First-principles data

At the r2SCAN50 level, Ba2CN2Br2 (C2/m) shows a theoretical band gap E_g of 7.64 eV.

At the HSE12s level, a (101) film of FePt4Pd (about 11 Å thick, with Co for the outermost Pt) shows a theoretical band gap E_g of 0.00 eV.

According to HSE06, a (10-10)-oriented surface of HfRh3Ge2 (P63/mmc) (thickness t = 11.0 Å) has a theoretical band gap E_g of 0.00 eV.

At the LDA level, Ca2HFBr2 (P-4m2) shows a theoretical band gap E_g of 3.90 eV.

At the vdW-DF level, Ru2NiCuAl4 (Pmmm) shows a theoretical band gap E_g of 0.00 eV.

At the PBEsol+SOC level, the (100) surface of PrCoGe3 (I4mm) (4.2 Å film) (remark: doubtful) shows a theoretical band gap E_g of 0.00 eV.

According to vdW-DF2, a (001)-oriented surface of CoNiInSb (P21) (thickness t = 15.3 Å) has a theoretical band gap E_g of 0.00 eV.

According to HSE06, Pd2Ni2AsP (P4mm) has a theoretical band gap E_g of 0.00 eV.

At the LDA level, the (010) surface of CaAgSb (Pnma) (4.6 Å film) shows a theoretical band gap E_g of 0.48 eV.

According to r2SCAN, a (001)-oriented surface of ε-Ti2N (P42/mnm) (thickness t = 6.0 Å) has a theoretical band gap E_g of 0.00 eV.

According to HISS+SOC, the (100) surface of Co2ZrGe2 (I4/mmm) (7.5 Å film) has a theoretical band gap E_g of 0.00 eV.

According to vdW-DF2, a (100)-oriented surface of Ru4Ir4Co (I4/mmm) (thickness t = 8.0 Å) has a theoretical band gap E_g of 0.00 eV.

At the LDA+SOC level, Mo4Se7S (R3m) shows a theoretical band gap E_g of 0.86 eV.

According to HISS, BaAg2BSe4 (I-42m) has a theoretical band gap E_g of 0.00 eV.

At the HISS level, Sr2UNiO6 (Fm-3m) shows a theoretical band gap E_g of 4.17 eV.

At the HSE03 level, a (110)-oriented surface of AlVO4 (Cmcm) (thickness t = 9.1 Å) shows a theoretical band gap E_g of 2.59 eV.

At the HSE06 level, CdBe2Se2S (Cc) shows a theoretical band gap E_g of 3.53 eV.

At the HSE06 level, a (100)-oriented surface of Ni2HfGe2 (P4/nmm) (thickness t = 5.6 Å) shows a theoretical band gap E_g of 0.00 eV.

According to PBEsol, a (001)-oriented surface of B-Ta2O5 (thickness t = 10.7 Å) has a theoretical band gap E_g of 2.80 eV. In the lab, bulk Ta2O5 (phase not stated) shows a band gap of 4.2 eV (300 K).

According to HISS, a (110)-oriented surface of Pt4Au (I4/m) (thickness t = 13.3 Å) has a theoretical band gap E_g of 0.00 eV.

At the HSE06 level, a (100)-oriented surface of CaRu2As2 (I4/mmm) (thickness t = 6.2 Å) shows a theoretical band gap E_g of 0.00 eV.

According to HSEsol+SOC, the (100) surface of Ga2BAs2Sb (Imm2) (7.8 Å film) has a theoretical band gap E_g of 1.14 eV.

At the HSE06 level, a (110)-oriented surface of CsCl-type FeSi (thickness t = 17.4 Å) shows a theoretical band gap E_g of 0.00 eV. Measurements on bulk FeSi (P213) find a band gap of 0.06 eV (electrical transport).

According to PBEsol+D3(BJ), B1 LaAs has a theoretical band gap E_g of 0.00 eV.